DFT results

Compound  Symmetry  Case  experiment  Method  Result
TaPd2Ni  P4/mmm  -3.6% biaxial strain in the (001) plane  -  r²SCAN  out-of-plane strain ε$_{⊥}$ for the (001) orientation 3.979 %
HgMg$_{3}$Se$_{3}$Te  P3m1  -  -  HSE06  calculated minimum direct energy gap 1.302 eV
TaV  P4/mmm  m/n superlattice, m = 3, n = 3  -  HSE06  mean density of states in a window of roughly ±0.4 eV centred on E$_{F}$ 1.110 states/eV per atom
titanium(IV) selenide  P2$_{1}$/m  -  TiSe2 (P-3m1): volume = 21.60 Å³/atom (diffraction)  r²SCAN  cell volume per atom 23 Å³/atom